crystal; symmetry; experimental value; theory; remark; E_f [eV/atom]
orthorhombic Ga2Al2PSb3; Pmm2; -; PET-MAD-S 1.6 (machine-learned potential); -; -0.30
cubic MoZn7; Fm-3m; -; HSE; doubtful: it includes the strain energy of another functional's geometry; 0.02
Mg2Si; P4/nmm; Mg2Si (Fm-3m): formation enthalpy = -67 kJ/mol; GGA-PBEsol; -; -0.08
monoclinic Au3Ga3SSe5; Cm; -; rVV10; -; -0.24
rhombohedral PdAuO2; R-3m; -; GGA-PBEsol; -; 0.11
rhombohedral Ca2SbBr; R-3m; -; LDA; doubtful: it includes the strain energy of another functional's geometry; -1.52
rhombohedral tungsten hemicarbide (W2C); R-3m; W2C (P-3m1): formation enthalpy = -0.0912 eV/atom (298 K); r2SCAN+rVV10; -; 0.03
triclinic ordered CaBr3.5Cl0.5; P1; -; GGA-PBEsol; -; -1.39
beta-PbO; Pbcm; formation enthalpy = -217 kJ/mol, or -1.12 eV/atom (β, orthorhombic); HSE; doubtful: it includes the strain energy of another functional's geometry; -1.02
Rb2PdH6; Fm-3m; -; RPA@r2SCAN; -; -0.22
monoclinic CrMo2Rh6Pt3; C2/m; -; GGA-PBEsol; -; -0.22
tetragonal InNi2Sn; P4/mmm; -; SCAN+rVV10; -; -0.04
orthorhombic TaWMo2P4; Fmm2; -; r²SCAN; -; -0.71
tetragonal BaZnIn3; I-4m2; -; LDA; doubtful: it includes the strain energy of another functional's geometry; -0.37
trigonal In4Sb2S3; P-3m1; -; HSE06+D3(BJ); -; -0.34
CrB-type nickel monoboride; -; formation enthalpy = -46.4 kJ/mol (orthorhombic, 298 K); LDA; -; -0.30